PBEsol+D3 gives α-NaOH in Cmcm (started as P21/m) (remark: doubtful: it relaxed to a cell whose proportions differ from the given one's by over 8%) a formation energy of -1.5 eV/atom. Experimentally, it has a formation enthalpy of -425 kJ/mol (rhombic, 298 K).
DFT (r2SCAN) predicts that Ba2CrO9V2 in #4 has a largest spin moment on one atom of 1.130 μB.
WC predicts that rock-salt NZr in #225 ((001) plane strained biaxially by +2.4%, remaining dimensions unchanged) (remark: without LO-TO splitting) has a highest zone-center phonon frequency of 487 cm-1.
DFT (LDA) gives Mo2NbSe8W in #156 (remark: doubtful: it includes the strain energy of another functional's geometry) a formation energy of -0.7 eV/atom.
DFT (PBEsol) gives PbPdRuZn in #99 (biaxially strained by -1.6% in the (001) plane) a density of states within about 0.2 eV of the Fermi level of 0.501 states/eV per atom, a mean Fermi velocity of 4.396 10⁵ m/s, an energy relative to the unstrained cell of 5.335 meV/atom and a mean in-plane stress, positive in tension of -2.994 GPa.
optB86b-vdW gives CoPtRuSi6 in #156 a calculated band gap of 0.0 eV.
PET-OMat-S (machine-learned potential) predicts that Cl5Na3Zn in #140 has a formation energy of -1.7 eV/atom.
SevenNet-0 (machine-learned potential) gives CoMnPd in #156 a formation energy of 0.1 eV/atom.
PBE+D3(BJ) gives HfSSe in #156 (biaxially strained by +0.5% in the (0001) plane) an energy relative to the unstrained cell of 0.489 meV/atom and a mean in-plane stress, positive in tension of 0.761 GPa.
MACE-MPA-0 (machine-learned potential) predicts that AlAs2GaIn2N2 in #3 (-1.6% uniaxial deformation along [010]) has an energy relative to the unstrained cell of 0.850 meV/atom and a uniaxial stress, positive in tension of -0.895 GPa.
r2SCAN+D3(BJ) predicts that beta-GaS in P63/mmc (-1.5% biaxial strain in the (0001) plane) (remark: without LO-TO splitting) has a highest zone-center phonon frequency of 377 cm-1. In experiments on unstrained GaS (layered hexagonal, P63/mmc), the highest zone-centre phonon is 359 cm⁻¹ (Raman spectroscopy).
PET-OMAD-S+D3(BJ) (machine-learned potential) predicts that AlGa3N4 in #6 (-1.2% uniaxial deformation along [010]) has a volume of 11 Å³/atom.